DFT results

DFT-LDA predicts that Mn5MoSi2 (P-4m2, tetragonal) (remark: doubtful: it includes the strain energy of another functional's geometry) has a formation energy of -0.30 eV/atom. r2SCAN+D3(BJ) predicts that In2B3N4As (Imm2, orthorhombic) ((001)-plane biaxial strain: +1.5%) has an energy relative to the unstrained cell of 5.200 meV/atom and a mean in-plane stress, positive in tension of 4.895 GPa. DFT (PBEsol) predicts that Sc4FePd2Zn (R-3m, rhombohedral) has a lowest optical phonon at the zone centre (negative if imaginary) of 87.08 cm⁻¹. HSE06 hybrid DFT predicts that Bi2WO6 (C2/m) (-4.5% uniaxial strain along [010], other dimensions held) has a computed smallest direct gap of 3.183 eV. r2SCAN+D4 gives corundum-type In2O3 (R-3c) (+6.75% shear strain between [1-100] and [11-20]) a mean electron effective mass of 0.19 m_e. Experimentally, unstrained In2O3 (Ia-3) has an electron mass of 0.3 m_e (crystalline). DFT (PBEsol) predicts that PtV2Ge4 (R-3m) (remark: doubtful: it relaxed to a cell whose proportions differ from the given one's by over 8%) has a volume of 16.0 Å³/atom. GW (G0W0 from r2SCAN) gives Li2GeF6 (P321) a computed band gap of 11.68 eV. r2SCAN+D3(BJ) gives SnH3Cl (Cmc21) (at 1 GPa) a mean electron effective mass of 0.45 m_e. r2SCAN meta-GGA predicts that YMn2P2 (I4/mmm) (remark: doubtful: it relaxed to a cell whose proportions differ from the given one's by over 8%) has a volume of 14.8 Å³/atom. CHGNet 0.3.0 (machine-learned potential) predicts that lithium nickel oxide (LiNiO2) (C2/c, monoclinic) has a lowest optical phonon at the zone centre (negative if imaginary) of -109.2 cm⁻¹. DFT-LDA predicts that Y2Ni2Ga3 (C2/m, monoclinic) has a density of states within about 0.2 eV of the Fermi level of 0.712 states/eV per atom. HSE06 hybrid DFT predicts that Cd3Al2O6 (R3m, rhombohedral) (remark: doubtful: it includes the strain energy of another functional's geometry) has a formation energy of -1.78 eV/atom. LDA (VWN) gives WNi7 (Fm-3m, cubic) (uniaxial strain ε = +2.4% along [111]) a density of states within about 0.2 eV of the Fermi level of 1.165 states/eV per atom. PET-OMAD-S (machine-learned potential) predicts that CaRu2BGe2 (P4/mmm, tetragonal) (remark: without LO-TO splitting) has a highest zone-center phonon frequency of 593 cm-1. r2SCAN meta-GGA predicts that TaVNi6 (Pmm2, orthorhombic) has a density of states within about 0.2 eV of the Fermi level of 0.722 states/eV per atom. SevenNet-0 (machine-learned potential) predicts that Y2Pd12BiSb (I4/mmm, tetragonal) has a formation energy of -0.58 eV/atom. MACE-MPA-0 (machine-learned potential) gives MoIrRh3Ni3 (P-4m2, tetragonal) a shear modulus (Hill average) of 108.5 GPa, a Young's modulus (Hill average) of 284.7 GPa, an elastic constant C11 of 349.8 GPa, an elastic constant C12 of 206.8 GPa, an elastic constant C13 of 195.8 GPa and an elastic constant C33 of 373.3 GPa. DFT (PBEsol) predicts that Ti4Si3Ge (P2/m, monoclinic) has a density of states within about 0.2 eV of the Fermi level of 0.522 states/eV per atom. WC gives CaZnSe2 (I-42d, tetragonal) a mean electron effective mass of 0.18 m_e. GW (G0W0 from PBE) predicts that half-Heusler YNiBi ((001)-plane biaxial strain: -2%) has a computed smallest direct gap of 0.992 eV. DFT-LDA gives ZrTiSe4 (P2/m, monoclinic) a volume of 21.9 Å³/atom. Measurements on it find a volume of 23.13 Å³/atom (diffraction). r2SCAN meta-GGA predicts that Al3BNP3 (Cm) (-2% biaxial strain in the (010) plane) has a lattice constant a of 11.45 Å, a lattice constant b of 3.547 Å, a lattice constant c of 6.048 Å, a density of 2.721 g/cm³, a mean distance to the nearest neighbour of 1.968 Å and a shortest distance from B to its first shell of neighbours of 1.595 Å. r2SCAN+rVV10 predicts that SnBiSe3 (R-3, rhombohedral) ((0001)-plane biaxial strain: +1.6%) has a computed band gap of 0.25 eV. PBEsol+DMFT gives Ti3Pd2PtIn3 (P-62m, hexagonal) a largest lasting moment of a d shell in the paramagnet of 0.440 μB, a largest instantaneous moment of a d shell of 1.686 μB and a mass enhancement of the quasiparticles of 1.489. SevenNet-l3i5 (machine-learned potential) predicts that CuZnO2 (I4_1/amd, tetragonal) has an elastic constant C44 of 65.61 GPa, a Poisson's ratio (Hill average) of 0.393, a longitudinal speed of sound in a polycrystal of 5.747 km/s, a transverse speed of sound in a polycrystal of 2.412 km/s and an elastic Debye temperature of 379.1 K. PET-MAD-S 1.6 (machine-learned potential) predicts that Pb6CdSTe6 (R3m, rhombohedral) ((0001)-plane biaxial strain: -1%) has an energy relative to the unstrained cell of 1.154 meV/atom and a mean in-plane stress, positive in tension of -0.583 GPa. r2SCAN meta-GGA predicts that Sc5MnPd4 (P4/mmm, tetragonal) (opposite spins on successive (100) layers) has a volume of 18.2 Å³/atom. DFT-LDA gives tantalum arsenide (TaAs) (Cmcm, orthorhombic) a density of states within about 0.4 eV of the Fermi level of 0.487 states/eV per atom. r2SCAN meta-GGA predicts that Mo12Al3Ir (Fm-3, cubic) has a density of states within about 0.4 eV of the Fermi level of 0.681 states/eV per atom. PET-MAD-S 1.6 (machine-learned potential) gives SrAuGe2 (Cmcm) a shear modulus (Hill average) of 23.16 GPa, a Young's modulus (Hill average) of 62.28 GPa, a Poisson's ratio (Hill average) of 0.345, a longitudinal speed of sound in a polycrystal of 3.538 km/s, a transverse speed of sound in a polycrystal of 1.723 km/s and an elastic Debye temperature of 203.0 K. DFT (PBEsol) gives Ga2Se2Te (I4_1md, tetragonal) ((001)-plane biaxial strain: -1.5%) a computed band gap of 1.49 eV. DFT (PBEsol) predicts that YScTi2V2Ir4 (C222, orthorhombic) ((001)-plane biaxial strain: -1.5%) has a density of states within about 0.2 eV of the Fermi level of 0.707 states/eV per atom, an energy relative to the unstrained cell of 6.222 meV/atom and a mean in-plane stress, positive in tension of -3.845 GPa.